Calculated properties

Compound  Space group  Case  measured  Functional  Remark  Result
Ag3Al2Au3  P-62m  -  -  PET-OMAD-S (machine-learned potential)  -  lowest optical phonon frequency at Γ (imaginary shown as negative) 52.26 cm^-1
MoNbPt6Zn4  I4/mmm  -  -  PET-MAD-S 1.6 (machine-learned potential)  -  formation energy from the elements -0.59 eV/atom
Bi2Pt  Fm-3m  -  Bi2Pt (Pa-3): band gap 0 eV (a metal, no gap)  LDA  -  calculated E_gap 0.00 eV
AsBiGa3P  Imm2  -  -  r²SCAN  -  formation energy from the elements -0.25 eV/atom
Mo3WSe12  P-1  -  -  PET-MAD-S 1.6 (machine-learned potential)  -  compression modulus 62 GPa
ordered ZnGe0.5Si0.5Sb1.5As0.5  P1  -  -  HSE  -  calculated E_gap 0.70 eV
MoAs2 (molybdenum diarsenide)  C2/m  at p = 5 GPa  MoAs2 (C2) at ambient pressure: volume 16.77 Å³/atom (diffraction)  PET-OMAD-S (machine-learned potential)  -  cell volume per atom 16.0 Å³ per atom
ordered Mg0.25Hg0.25Zn0.5Te0.5Se0.5  C2  -  -  GGA-PBEsol  doubtful  ε(0) 12.4
AlNbW10  P-1  -  -  r²SCAN  -  DOS within ~0.4 eV of E_F 0.509 states/eV per atom
Bi2CdHfO6  R3  at the lattice parameters of MgBi2HfO6  -  GGA-PBEsol  -  calculated E_g (direct) 3.111 eV
PS4Zn2  I-42m  -  -  r²SCAN  -  formation energy from the elements -0.45 eV/atom
BaPtSn  P-6m2  -  -  GGA-PBEsol  -  theoretical density 8.709 g cm⁻³; mean nearest-neighbour distance 2.954 angstrom; cell length a 4.608 angstrom; lattice constant c 4.677 angstrom; mean Pt-site bond distance (CN = 3) 2.661 angstrom